First-principles data

formula & symmetry & case & functional & remark & electronic permittivity & observed \\
\hline
orthorhombic YFeO3 & Pnma, orthorhombic & - & revPBE & - & 10.2 & - \\
zincochromite (ZnCr2O4) & - & - & B3LYP & - & 4.47 & - \\
BiTaO4 & Pnna & - & r2SCAN & - & 5.35 & - \\
α-LiIO3 & - & geometry optimized at the r²SCAN-D4 level & r2SCAN & - & 3.52 & electronic permittivity = 3.61 (in the basal plane, measured optical dielectric tensor) \\
lawrencite (FeCl2) & R-3m & on the r2SCAN+U+rVV10 structure & r2SCAN+U+rVV10 with independent particles and G0W0's gap & - & 3.87 & - \\
Li2SO4·H2O & P21, monoclinic & geometry optimized at the r²SCAN-D4 level & r2SCAN & - & 2.22 & - \\
cubic CdTe & - & cell and ions relaxed in r2SCAN+rVV10 & r2SCAN+rVV10 with independent particles and r2SCAN+rVV10's gap & - & 7.76 & electronic permittivity = 7.2 (cubic) \\
rock-salt LiBr & - & - & r2SCAN+D3 & - & 3.27 & electronic permittivity = 3.17 \\
rock-salt KF & - & - & r2SCAN+D3 & - & 1.95 & electronic permittivity = 1.85 \\
anglesite (PbSO4) & - & - & HSE06+D3 & D3 may have made this false & 3.34 & - \\
alpha-SnSe & Pnma & - & revPBE & - & 14.0 & electronic permittivity = 16 (single crystal, along c, 295 K, far-infrared reflectance) \\
MnNb2O6 & Pbcn, orthorhombic & - & HSE06+D3 & D3 may have made this false & 4.83 & - \\
spinel ZnGa2O4 & - & - & LDA & - & 4.15 & electronic permittivity = 3.78 (single crystal, infrared ellipsometry) \\
trirutile-type MgTa2O6 & - & - & r2SCAN0 & - & 4.16 & - \\
Bi4Si3O12 & I-43d, cubic & - & r2SCAN & - & 3.93 & - \\
calcite-type MgCO3 & - & - & r2SCAN & - & 2.66 & - \\